Simulation summary

When As1 O8 Sc2 V1 (I-4) is calculated with HSE06, the strong-absorption onset (α = 10 μm⁻¹) is 4.382 eV, the R at 589 nm is 14.19 %, the RI at 589 nm is 2.209, the imaginary part of the refractive index at 589 nm is 0.000, the RI at 193 nm is 2.497 and the imaginary part of the refractive index at 193 nm is 0.698.
When Ba1 Nb1 O6 Sr1 Y1 (I-4) is calculated with DD-PBE0, the calculated minimum direct energy gap is 5.200 eV.
We ran HSE06 on Ni1 Pd2 Sn4 (R-3m) and found that its density of states within about 0.2 eV of the Fermi energy is 0.289 states/eV per atom.
When Nb1 O4 Zr1 (R-3m) is calculated with SevenNet-l3i5 (machine-learned potential), the Voigt–Reuss–Hill shear modulus is 68.62 GPa, the Young's modulus E in the Hill approximation is 188.4 GPa, the single-crystal elastic constant C11 is 330.1 GPa, the single-crystal elastic constant C12 is 187.1 GPa, the single-crystal elastic constant C13 is 219.4 GPa and the single-crystal elastic constant C33 is 309.5 GPa.
When Cu1 In2 Na1 Se4 (C2) is calculated with Hartree-Fock, the optical transition energy (median) is 12.69 eV.
When Ag1 O6 Sc1 Sr2 (Fm-3m) is calculated with r²SCAN, the average volume per atom is 13 Å^3/atom.
When Cu1 Gd1 O3 (R-3c) is calculated with PBEsol+U, the density of states within about 0.2 eV of the Fermi energy is 0.251 states/eV per atom, the spin polarisation of the electronic states near the Fermi level is -0.84 % and the largest on-site spin moment is 6.855 Bohr magnetons.
When Mn2 P1 (I4/mcm) is calculated with PBEsol, the E_f is -0.4 eV/atom.
We ran PBEsol on NiRhPdGa (F-43m) (-2% biaxial strain in the (001) plane) and found that its μ_orb of the most magnetic element is 0.078 Bohr magnetons, its elastic strain energy is 2.369 meV/atom and its average in-plane stress (σxx + σyy)/2 (tensile > 0) is -1.076 GPa.
When Hf1 Nb1 Si4 Ti2 (Pmmm) (lattice fixed to that of Ti₂NbVSi₄) is calculated with PBEsol, the calculated band gap is 0.0 eV.
When Al3 As2 Cu1 S2 (P-4m2) is calculated with mBJ, the directional harmonic mean hole mass ⟨1/mh*⟩⁻¹ is 0.890 m_0.
We ran r2SCAN+rVV10 on MnC18N5H16O4 (P-1) and found that its length of lattice vector a is 6.195 Å, its lattice constant b is 6.487 Å, its length of lattice vector c is 11.76 Å, its mass per unit volume is 1.700 g/cm^3, its average nearest-neighbor distance ⟨dNN⟩ is 1.175 Å and its shortest O–neighbor distance in the first coordination shell is 1.309 Å.
When Co3 Ni2 Pd1 Pt2 (Pmmm) (uniaxially strained by +1.2% along [001]) is calculated with PBEsol, the density of states within about 0.2 eV of the Fermi energy is 1.200 states/eV per atom, the spin polarisation of the electronic states near the Fermi level is -66.84 %, the largest on-site spin moment is 1.845 Bohr magnetons, the elastic strain energy is 1.130 meV/atom and the uniaxial stress σ (positive in tension) is 2.457 GPa.
We ran Stillinger-Weber (force field) on Hg1 S6 Se2 Zn7 (P3m1) and found that its single-crystal elastic constant C44 is 26.60 GPa, its Hill-averaged Poisson ratio is 0.343, its polycrystalline longitudinal elastic wave velocity vl is 4.949 km/s, its transverse elastic wave velocity in the polycrystal is 2.419 km/s and its Debye temperature from elastic constants is 292.1 K.
When Mn4 Pt3 (R3) (15 GPa) is calculated with PBEsol (remark: not the ground state; doubtful: the cells may be in different spin or electronic states, so their differences needn't come from the stated change), the relative change in volume ΔV/V0 is -15.66 %.
We ran PBEsol on Ag3Cu3Sn2 (R3m) and found that its average volume per atom is 16 Å^3/atom.
We ran LAK on N5 Nb2 Ta2 Ti1 (P-6m2) (remark: doubtful: it includes the strain energy of another functional's geometry) and found that its E_f is -1.3 eV/atom.
When Ge1 Mn3 (hexagonal, breathing kagome, P63/mmc) is measured, the ordered moment is 2.2 μB (for Mn, 10 K, polarized neutron diffraction). We ran mBEEF on Ge1 Mn3 (Pm-3m) and found that its density of states within about 0.2 eV of the Fermi energy is 0.859 states/eV per atom, its mean carrier speed at the Fermi energy is 1.571 10⁵ m/s, its spin polarisation of the electronic states near the Fermi level is -78.27 % and its largest on-site spin moment is 2.371 Bohr magnetons.
We ran MACE-MPA-0 (machine-learned potential) on Mn1 Pd6 Rh1 (Fmmm) and found that its average volume per atom is 15 Å^3/atom.
We ran PBEsol on NaSO4 (P-1) and found that its strong-absorption onset (α = 10 μm⁻¹) is 5.317 eV, its R at 589 nm is 6.243 %, its RI at 589 nm is 1.666, its imaginary part of the refractive index at 589 nm is 0.000, its RI at 193 nm is 1.787 and its imaginary part of the refractive index at 193 nm is 0.150.
Measurements on AgAlSe2 (I-42d) find a band gap of 2.55 eV (chalcopyrite). We ran LMBJ on chalcopyrite AgAlSe₂ (I-42d) and found that its calculated band gap is 2.4 eV.
We ran r²SCAN on Al2MoO6 (P-31m) and found that its average volume per atom is 9 Å^3/atom.
When Ce2FeGe4 (Amm2) (+1% uniaxial strain along [100]) is calculated with MACE-MPA-0 (machine-learned potential), the average volume per atom is 21 Å^3/atom.
When Br2 Ca3 Fe2 O5 (I4/mmm) (under biaxial strain of -3% in the (001) plane) is calculated with r2SCAN+D3(BJ), the length of lattice vector a is 3.740 Å, the length of lattice vector c is 25.86 Å, the mass per unit volume is 4.331 g/cm^3, the average nearest-neighbor distance ⟨dNN⟩ is 2.221 Å, the shortest O–neighbor distance in the first coordination shell is 1.884 Å and the longest O–X distance (X = first-shell neighbor) is 1.927 Å.
When F2 I1 La1 (R-3m) ((0001)-plane biaxial strain: +3%, cell clamped out of plane) is calculated with r2SCAN+D3(BJ) (remark: doubtful: two programs disagree under rev-vdW-DF2), the calculated band gap is 3.5 eV.
Experiment gives unstrained Cu2ZnSiS4 (α, orthorhombic) a band gap of 3.04 eV. We ran HSE06 on wurtzite-kesterite Cu₂ZnSiS₄ (uniaxially strained by -1% along [100]) and found that its calculated band gap is 3.2 eV.
When Be2 S1 Te1 (I-42d) is calculated with SCAN0, the average volume per atom is 18 Å^3/atom.
When Cu5 Ir1 (R32) is calculated with PBEsol, the average volume per atom is 12 Å^3/atom.
When Ba2 Ga1 Se1 (Cmcm) is calculated with PET-MAD-S 1.6 (machine-learned potential), the average volume per atom is 37 Å^3/atom.
We ran MACE-MPA-0 (machine-learned potential) on Au4 Zn1 (I4/mmm) and found that its lowest q = 0 optical phonon frequency ν_opt (minus sign if imaginary) is 41.74 cm⁻¹.
When Cr1 Ir6 Ru2 (C2/m) is calculated with MACE-MPA-0 (machine-learned potential), the average volume per atom is 14 Å^3/atom.
We ran LDA+SOC on Co1 In1 Mn2 N1 (P4/mmm) (under biaxial strain of -2% in the (001) plane) and found that its net magnetic moment μ is 0.5 Bohr magnetons per atom.